formula; space group; case; theory; volume [A^3/atom]; measured
MnPdPtCo; P4mm, no. 99; -; TPSS; 13.6; -
w-BN; P6_3mc, no. 186; external pressure of 4 GPa; GFN1-xTB (tight binding); 5.8; BN (F-43m) at ambient pressure: volume = 5.91 Å³/atom (diffraction)